First-principles data

When Cs2CrO4 (Pnma) is measured, a = 8.363, b = 6.226, c = 11.135 Å (diffraction, on the paper's own axes). Cs2CrO4 (space group Pnma) was studied in r²SCAN+rVV10, where its lattice constant a equals 8.364 Å, its lattice constant b equals 6.218 Å and its lattice constant c equals 11.065 Å.
Within r2SCAN, cubic perovskite CaCl3Cs is found to have a volume of 31.8 Å³/atom.
Experimentally, Fe2MgO4 (P4122) has a volume of 9.98 Å³/atom (diffraction). Within r²SCAN0, Fe2MgO4 (space group Imma) is found to have a volume of 10.3 Å³/atom.
Experimentally, KGaSnSe4 (γ, cubic, Pa-3) has a band gap of 2.1 eV. KGaSnSe4 (space group I222) was studied in vdW-DF3-opt2, where its theoretical least direct gap equals 1.39 eV.
In experiments on RbSe2Tb (R-3m), the volume is 30.37 Å³/atom (153 K, diffraction). Within optB86b-vdW, RbSe2Tb (space group R-3m) is found to have a volume of 30.3 Å³/atom.
Within PBE0, hexagonal AlO3Y (geometry optimized with r2SCAN) is found to have a theoretical band gap of 6.08 eV.
Experiment gives Na2MoO4 (Fd-3m) a = 9.12 Å (spinel). Na2MoO4 (space group Fd-3m) was studied in MS2, where its lattice constant a equals 9.063 Å.
In the lab, BiS2Tl (R-3m) shows a band gap of 0.4 eV. Within HISS, BiS2Tl (space group R-3m) (at the r2SCAN+rVV10 geometry) is found to have a theoretical band gap of 1.01 eV.
CsHO (space group Cmc2_1) was studied in r2SCAN, where its lattice constant b equals 11.447 Å and its lattice constant c equals 4.505 Å.
In the lab, MnO4S (Cmcm) shows a formation enthalpy of -254.6 kcal/mol (298 K, evaluated from literature data). α-MnO4S was studied in r²SCAN+D4, where its energy of formation equals -1.77 eV/atom.
Measurements on BrK (Fm-3m) find an electronic permittivity of 2.33 (NaCl structure, square of refractive index). Within r²SCANh, B1 BrK is found to have an electronic permittivity of 2.41.
In the lab, Nb2O6Sn (C2/c) shows a = 17.12 Å (film, 20 nm, X-ray diffraction, on the paper's own axes). Within r²SCAN+D4, foordite Nb2O6Sn is found to have a lattice constant a of 17.112 Å, a lattice constant b of 4.880 Å, a lattice constant c of 5.567 Å and a cell angle β of 91.24 degrees.